Calculated properties

- ZrSeTe (space group P3m1, no. 156): PBE+D3(BJ) theoretical density 6.230 g cm⁻³, average nearest-neighbor distance 2.750 angstrom, lattice constant a 3.800 angstrom, unit-cell parameter c 6.346 angstrom, ⟨d⟩ from the Zr site to its 6 NNs 2.789 angstrom
- GaB3N2As2 (space group Pmm2, no. 25), at 8 GPa: rev-vdW-DF2 calculated Eg (direct) 0.519 eV
- ScCdInO4 (space group R3m, no. 160): PBE calculated Eg (direct) 1.255 eV
- GeSe, 2D slab, +3% biaxial strain in its plane: LDA ionisation energy 4.97 eV
- SrAl2ZrO6 (space group R32, no. 155): HSE06@PBE calculated Eg (direct) 5.564 eV
- Sr2InPO6 (space group Fm-3m): PBEsol K0 176 GPa
- GeSb2S4, 2D slab, -1% biaxial strain in its plane: rev-vdW-DF2 (remark: doubtful) E_vac − E_CBM 5.91 eV
- In8P7As (space group Cm, no. 8): PBE+D3 calculated band gap Eg 0.58 eV
- BSb (space group P6_3/mmc, no. 194): r2SCAN+rVV10 average volume per atom 23.4 A^3/atom
- As2S3 (space group R-3m, no. 166): LDA lowest Γ-point phonon frequency excluding acoustic modes (imaginary reported as negative) 82.67 1/cm
- In3Ga5Te3Se5 (space group P3m1), +1.6% biaxial strain in the (11-20) plane: PBE+D3(BJ) relative change in the (11-20) interplanar spacing -0.717 %
- GaN (space group P6_3/mmc, no. 194): r2SCAN+D3(BJ) average volume per atom 9.6 A^3/atom [expt.: GaN (P63mc): volume 11.52 Å³/atom (diffraction)]